Calculated properties

TiHfCoO5 (space group No. 36) | DFT-PBE | largest atom-resolved magnetic moment 2.38 μ_B | volume magnetization μ0M 0.00 T | energy change from FM to the most stable non-FM ordering -33.6 meV per magnetic atom
TiMnF5 (space group No. 15) | r2SCAN+U | density 3.47 g/cm3
Pb3Gd5 (space group No. 193) | DFT-r2SCAN | V/N 31 Å³/atom
CoCaF6 (space group No. 148) | r2SCAN+U | ΔEf -2.7 eV/atom
FeH2F5 (space group No. 15), element: Fe | r2SCAN+U+V (U and V by linear response) | largest magnetic moment on any atom calculated with r2SCAN+U+V 4.09 μ_B
Nb3ScO6 (space group No. 148) | DFT-PBE | ΔEf -2.6 eV/atom
K2MgC2O6 (space group No. 166), temperature: 300 | Boltzmann equation in PET-MAD, on a structure that the potential relaxed and DFT didn't | mean phonon thermal conductivity κph at 300 K from the Peierls-Boltzmann equation with a learned interatomic potential 2.76 W m-1 K-1 | κL along the highest-κL direction (BTE, MLIP, 300 K) 3.18 W m-1 K-1 | lowest directional lattice thermal conductivity at 300 K from the Boltzmann transport equation with a machine-learning interatomic potential 1.91 W m-1 K-1 | max-to-min anisotropy ratio of the phonon thermal conductivity at 300 K from BTE calculations with a machine-learned force field 1.67 | directionally averaged lattice thermal conductivity κL of the isotopically pure crystal at 300 K from the phonon BTE with an ML potential 2.78 W m-1 K-1 | average phonon linewidth-to-frequency ratio at 300 K from the Boltzmann transport equation with a machine-learned interatomic potential 3.9 %
orthorhombic AlGdO3 | r2SCAN+rVV10 | ΔEf -3.7 eV/atom; vs experimental value: formation enthalpy = -1785 kJ/mol (perovskite, 298 K)
HfCrRbF7 (space group No. 12) | r2SCAN+U (remark: the magnetic order is undecided) | largest atom-resolved magnetic moment 3.17 μ_B | volume magnetization μ0M 0.00 T | energy change from FM to the most stable non-FM ordering 0.0 meV per magnetic atom
NbSm6Na9O16 (space group No. 10) | DFT-HSE06 | V/N 14 Å³/atom
W3NiB3H (space group Cmcm) | DFT-r2SCAN | total magnetic moment per atom 0.0 μB per atom
PtTl2Cl6 (space group No. 225) | DFT-PBE | V/N 28 Å³/atom; vs experimental value: volume = 25.79 Å³/atom (diffraction)